rev-vdW-DF2 gives Pt₃NiSe₄ (R3m) a volumetric mass density of 10.46 g/cm^3, a mean distance to the closest neighbouring atom of 2.426 Å, a cell length a of 3.716 Å, a unit-cell parameter c of 38.22 Å and a mean Se-site bond distance (CN = 3) of 2.426 Å.
WC predicts that YHfFe₄ (F4̄3m) has a total magnetic moment per atom of 0.98 μ_B/atom.
PET-OMAD-S+D3(BJ) (machine-learned potential) predicts that NaAgO (I4/mmm) has a V/N of 16.2 Å3/atom. In the lab, it shows a volume of 17.43 Å³/atom (diffraction).
MACE-MPA-0 (machine-learned potential) predicts that MgSnN2 (P3m1) (+0.8% biaxial strain in the (11-20) plane) has a V/N of 14.6 Å3/atom.
HSE06@PBE predicts that Ga₅AlN₆ (P3m1) ((101̄0)-plane biaxial strain: -2.4%) has a computed direct gap E_g,dir of 3.394 eV.
PBEsol gives ordered Sc₀.₅In₀.₅N (R3̄m) (under 8 GPa) a m_e* of 0.70 m0.
SevenNet-l3i5 (machine-learned potential) gives YSc4AlN6 (C2) a bulk modulus of 198 GPa.
PBEsol gives ordered InAs₀.₇₅Sb₀.₂₅ (Cm) ((001)-plane biaxial strain: +1%) a longest As bond length in the first coordination shell of 2.694 Å and an out-of-plane strain normal to (001) of -0.957 %.
PBEsol gives a 2D slab of gallium selenide (strained -1% along both in-plane axes) a computed direct gap E_g,dir of 2.469 eV.
WC gives wurtzite cadmium sulfide (P6₃mc) (lattice fixed to that of HgS) a computed direct gap E_g,dir of 0.929 eV. Experiment gives unstrained CdS (hexagonal, P63mc) a band gap of 2.42 eV.
rev-vdW-DF2 gives SnCuS₂ (P4mm) a volumetric mass density of 5.072 g/cm^3, a mean distance to the closest neighbouring atom of 2.448 Å, a cell length a of 4.660 Å, a unit-cell parameter c of 3.714 Å and a mean Cu-site bond distance (CN = 4) of 2.334 Å.
PBE gives hexagonal La2O3 (P-3m1) (-4.5% biaxial strain in the (11-20) plane, other dimensions held) an average high-frequency dielectric constant of 4.984 and an isotropically averaged refractive index n(λ → ∞) of 2.232. When unstrained La2O3 (P-3m1) is measured, the electronic permittivity is 4 (refractive index squared) and the refractive index is 2.03 (at 589 nm).
r²SCAN+rVV10 gives ordered W₀.₅Mo₀.₅S₂ (P2/m) a computed energy band gap of 0.00 eV. Experimentally, W0.5Mo0.5S2 (alloy, P63/mmc) has a band gap of 1.4 eV (photoluminescence at ambient conditions).
revPBE gives Ni₄MgSi (P6̄m2) (under 10 GPa) a V/N of 11.3 Å3/atom.
MACE-MPA-0 (machine-learned potential) predicts that Na2VNbO6 (Fm-3m) has a lowest optical-branch frequency at the BZ center (negative for an imaginary mode) of -228.7 cm^-1.
LDA gives hcp molybdenum a density of electronic states g(E) within roughly 0.2 eV on either side of the Fermi level of 1.327 states/eV per atom and a mean Fermi speed of 5.091 10⁵ m/s.
optB88-vdW gives TaNb5N6 (C2/m) (+2% biaxial strain in the (001) plane) a density of electronic states g(E) within roughly 0.4 eV on either side of the Fermi level of 0.405 states/eV per atom.
PBE gives Ta₄V₂C₃N₃ (P6̄2m) (remark: doubtful: it includes the strain energy of another functional's geometry) an enthalpy of formation of -0.77 eV atom⁻¹.
PBE predicts that SnWO₅ (Pm) (uniaxial [001] strain of -2.4%) has a V/N of 13.8 Å3/atom.
PBE predicts that anatase-type ZrO2 (I41/amd) has a computed direct gap E_g,dir of 4.106 eV. As measured, ZrO2 (monoclinic, P21/c) has a smallest direct gap of 5.3 eV (electron energy loss spectroscopy).
LDA gives TiMoS₄ (P6̄m2) (remark: doubtful) a density of electronic states g(E) within roughly 0.2 eV on either side of the Fermi level of 0.230 states/eV per atom.
PBE predicts that L12 titanium trialuminide has a Voigt-Reuss-Hill Poisson ratio ν_VRH of 0.231, a polycrystalline longitudinal sound velocity of 7.654 km s⁻¹, an isotropic aggregate V_S of 4.525 km s⁻¹ and a Debye temperature from elastic constants of 595.4 K. Experiment gives TiAl3 (I4/mmm) a Poisson's ratio of 0.16 (single crystal) and a Debye temperature of 681 K (single crystal, 295 K, from elastic constants, ultrasonic velocities).
PBEsol gives NiAs-type AlAs (P63/mmc) (at 4 GPa) a DOS at E_F of 0.186 states/eV per atom.
r2SCAN predicts that W₂MoGeSi₅ (Cm) ((100)-plane biaxial strain: +1%) has a V/N of 13.9 Å3/atom.